| crystal | symmetry | case | theory | remark | result | experiment |
|---|---|---|---|---|---|---|
| Bi2Te3 | R-3m | - | PET-OMAD-S+D3(BJ) (machine-learned potential) | - | volume per atom 31.5 Å^3/atom | volume 33.95 Å³/atom (diffraction) |
| wurtzite CdS | P63mc | - | HSE06@PBE | - | theoretical VBM–CBM gap 1.97 eV | band gap 2.45 eV (wurtzite, direct) |
| rhombohedral IrAl | R-3m, rhombohedral | - | PBE | - | a 4.266 Å; c-axis lattice parameter 5.223 Å; mass per unit volume 13.27 g/cm3; avg. NN distance rNN 2.611 Å; mean separation ⟨d⟩ between iridium and its 8 closest neighbors 2.612 Å | IrAl (Pm-3m): density 13.709 g/cm³ (X-ray) |
| GaBBi2 | P3m1 | neutral Ga interstitial, 36-atom cell | PBE | - | density of states within about 0.4 eV of the Fermi energy 0.277 states/eV per atom | - |
| Pd2Ni3 | - | (100) film, about 7 Å thick ({211} on the underlying cubic axes), with Au for the outermost Pd | PBE | - | density of states within about 0.2 eV of the Fermi energy 1.627 states/eV per atom; spin polarization around the Fermi energy -80.13 %; largest atomic spin magnetic moment 0.769 μB | - |
| TiNbAlC | P-6m2 | Hg substituting for Al (next to 6 Al and 6 Ti), 1 in 8 | PET-OMat-S (machine-learned potential) | - | ΔE_sub 0.63 eV | - |
| TaNbP2 | Pc | - | r²SCAN+rVV10 | doubtful: it includes the strain energy of another functional's geometry | mixing enthalpy with respect to I41md NbP and I41md TaP -2.104 meV atom⁻¹ | - |
| α-quartz GeO2 | P3221, trigonal | - | LDA | - | effective mass of electrons 0.40 m₀ | - |
| WSeTe | P-3m1 | sheet, 1 layer | rev-vdW-DF2 | doubtful | ionization potential (IP) 5.50 eV | - |
| Zn4S3Se | Amm2 | neutral Se vacancy, 48-atom cell, from the pure elements | PBEsol | doubtful: it includes the strain energy of another functional's geometry | formation energy E_f 3.34 eV | - |
| monoclinic W2NbS4Se2 | Cm, monoclinic | two-dimensional crystal, 1-layer slab | optB88-vdW | doubtful: it includes the strain energy of another functional's geometry | energy of cleavage 0.43 J/m^2 | - |
| tetragonal La2Bi(100) slab | I4/mmm, tetragonal | film thickness 4.6 Å | AM05 | - | electron work function 2.05 eV | - |
| monoclinic AlB5N6 | Cm, monoclinic | - | rev-vdW-DF2 | - | a 4.514 Å; cell parameter along the b axis 7.809 Å; c-axis lattice parameter 6.105 Å; mass per unit volume 2.637 g/cm3; avg. NN distance rNN 1.489 Å; cell angle beta (conventional cell) 105.0 degrees | - |
| rhombohedral BaSr2Pt3Sb3 | R32, rhombohedral | - | PET-MAD-S 1.6 (machine-learned potential) | - | Hill shear modulus 20.78 GPa; Hill-averaged Young's modulus 56.27 GPa; highest phonon frequency at q = 0 for the cell used in the calculation 186.2 cm-1; mixing enthalpy with respect to P-6m2 BaPtSb and P-6m2 SrPtSb 8.545 meV atom⁻¹; Poisson's ratio (Voigt–Reuss–Hill average) 0.354; isotropic aggregate VP 3.331 km s⁻¹ | - |
| GeSiO4 | I-4 | Al substituting for Si, under +2.25% of biaxial strain in the (001) plane, 1 in 4 | PBE | - | theoretical width of the largest electronic gap close to EF 4.345 eV; theoretical HOMO-LUMO gap 0.000 eV | - |
| monoclinic Mg5Zn2O7 | C2/m, monoclinic | neutral oxygen vacancy (V_O) (next to 5 Mg and 1 Zn), 56-atom cell, μi = μi(pure element) | PBEsol | - | formation energy E_f 5.96 eV | - |
| tetragonal AgPb4O4Cl | P4/n, tetragonal | two-dimensional crystal, 1-layer slab | rev-vdW-DF2 | - | avg. NN distance rNN 2.314 Å; vertical height h between the lowest and highest atoms 5.669 Å; a 8.176 Å | - |
| rhombohedral GeBiSbTe4 | R3m, rhombohedral | - | optB88-vdW | - | E_form -0.16 eV per atom | - |
| wurtzite AlP(11-20) slab | P63mc, hexagonal | film thickness 11.7 Å | rSCAN | - | electron affinity (EA) 3.91 eV | - |
| cubic Ba3SrZr4O12 | Im-3m, cubic | - | PBE | - | effective mass of electrons 0.51 m₀ | - |
| beta-Ga2O3 | C2/m, monoclinic | - | WC | doubtful: it includes the strain energy of another functional's geometry | E_form -1.87 eV per atom | formation enthalpy -1105 kJ/mol |
| monoclinic RuAs4(010) slab | P21/c, monoclinic | film thickness 5.1 Å | r2SCAN | - | avg. NN distance rNN 2.415 Å; separation of the film's two opposite outermost atomic planes 5.060 Å; shortest nearest-neighbor distance 2.402 Å | - |
| PtAuIn4 | R-3m | (11-20) surface, 7.0 Å film | PBE | - | electron work function 4.22 eV | - |
| YVRu2 | P4/mmm | - | SevenNet-0 (machine-learned potential) | - | c44 21.98 GPa; Poisson's ratio (Voigt–Reuss–Hill average) 0.409; isotropic aggregate VP 4.980 km s⁻¹; vt (polycrystal) 1.951 km s⁻¹; Debye characteristic temperature from elastic data 258.6 K | - |
| orthorhombic SiGe | I212121, orthorhombic | bismuth substituting for silicon (Bi_Si) (site 2 of 2), 1-in-16 replacement | PET-OMAD-S (machine-learned potential) | - | ΔE_sub 1.35 eV | - |
| KCaCO3F | P-6m2 | Rb substituting for K, 1 in 4 | r2SCAN | - | theoretical width of the largest electronic gap close to EF 4.979 eV; theoretical HOMO-LUMO gap 4.979 eV | - |
| GaSb | - | thin (110)-oriented layer, around 9 angstroms thick, outermost antimony swapped out for phosphorus | revPBE | - | ionization potential (IP) 4.74 eV | - |
| cubic HfTe2(001) slab | Fd-3m, cubic | film thickness 14.1 Å | r2SCAN | - | ionization potential (IP) 5.16 eV | - |
| InAlO3 | R3c | (11-20) surface, 10.3 Å film | SevenNet-0 (machine-learned potential) | - | surface formation energy 1.06 J/m^2 | - |
| orthorhombic Fe2CoNi(110) slab | Pmmm, orthorhombic | film thickness 8.1 Å | PBEsol | - | density of states within about 0.2 eV of the Fermi energy 1.101 states/eV per atom; spin polarization around the Fermi energy -57.59 %; largest atomic spin magnetic moment 2.721 μB | - |
| wurtzite GaN(10-10) slab | P63mc, hexagonal | film thickness 8.4 Å | HSE06@PBE | - | theoretical VBM–CBM gap 2.64 eV | bulk GaN (2H, P63mc): band gap 3.4 eV |
| AuCu3-type LuPd3(111) slab | - | film thickness 6.9 Å | rev-vdW-DF2 | - | density of states within about 0.2 eV of the Fermi energy 0.527 states/eV per atom | - |